[PBE] SiSe2 [P42/mnm]: volume = 22.2 Å³ per atom [experimental value: SiSe2 (Ibam): volume 28.28 Å³/atom (diffraction)]